{"compound": "rhombohedral ordered AlP0.5As0.5", "space_group": "R3m", "system": "[11-20] axis strained uniaxially by -1.5%", "method": "HSE06@PBE", "calculated smallest valence-to-conduction band gap at the same k-point [eV]": 2.864}
{"compound": "orthorhombic Pt3Pd3GeSi2", "space_group": "Amm2", "system": "+2.4% (001) biaxial strain, out-of-plane dimension fixed", "method": "DFT (PBEsol)", "average nearest-neighbour interatomic distance [Å]": 2.481, "shortest Pd–neighbor distance in the first coordination shell [Å]": 2.405, "distance from Pd to its farthest first-shell neighbor [Å]": 2.872}
{"compound": "monoclinic CoPtNi2Si4", "space_group": "Pm", "system": "[100] axis strained uniaxially by +0.8%", "method": "optB88-vdW", "calculated band-gap energy [eV]": 0.00}
{"compound": "rhombohedral MgZnSn2O6", "space_group": "R3", "method": "SevenNet-0 (machine-learned potential)", "ΔHf [eV/atom]": -1.84}
{"compound": "trigonal Pb3S2Se", "space_group": "P-3m1", "system": "[0001] axis strained uniaxially by +1.5%", "method": "DFT (PBEsol)", "volume [Å^3/atom]": 26.7}
{"compound": "Al2Te3", "system": "free-standing 2D crystal", "method": "DFT (PBE)", "average DOS within approximately ±0.2 eV of the Fermi level [states/eV per atom]": 0.255}
{"compound": "trigonal PtNiCuAl3", "space_group": "P3m1", "method": "EAM (force field)", "frequency of the lowest Γ-point optical mode (negative values denote imaginary frequencies) [1/cm]": 52.69}
{"compound": "orthorhombic Fe2PtNi", "space_group": "Pmmm", "system": "+1% isotropic strain within the (001) plane", "method": "DFT (PBEsol)", "distance from Pt to its farthest first-shell neighbor [Å]": 2.641, "strain along the (001) plane normal [%]": -0.598}
{"compound": "rhombohedral perovskite KNbO3", "system": "[11-20] axis strained uniaxially by +0.5%", "method": "r2SCAN meta-GGA", "electron band mass [m0]": 0.72}
{"compound": "tetragonal BaTiO3", "space_group": "P4mm", "lab value": "volume 12.81 Å³/atom (298 K, diffraction)", "method": "r2SCAN meta-GGA", "volume [Å^3/atom]": 13.0}
{"compound": "Co3Pd", "space_group": "P-3m1", "system": "-1.5% uniaxial strain along [0001]", "method": "PET-OMat-S (machine-learned potential)", "volume [Å^3/atom]": 12.1}
{"compound": "trigonal ordered ReS1.5Se0.5", "space_group": "P3m1", "method": "r²SCAN+rVV10", "volume [Å^3/atom]": 18.5}
{"compound": "B2 YRh", "space_group": "Pm-3m", "method": "DFT (PBEsol)", "remark": "without LO-TO splitting", "ω_max(Γ) [1/cm]": 146}
{"compound": "tetragonal TaIrAl2", "space_group": "I-4m2", "system": "[110] axis strained uniaxially by -1.2%", "method": "revTPSS", "calculated band-gap energy [eV]": 0.00}
{"compound": "TiSi2O6", "space_group": "C2", "method": "rigid-ion Morse (force field)", "volume [Å^3/atom]": 14.4}
{"compound": "CeB6", "space_group": "Pm-3m", "system": "+1% uniaxial strain along [111]", "method": "DFT (PBE)", "remark": "doubtful", "average DOS within approximately ±0.2 eV of the Fermi level [states/eV per atom]": 0.758, "spin polarisation in the vicinity of the Fermi level [%]": 68.74}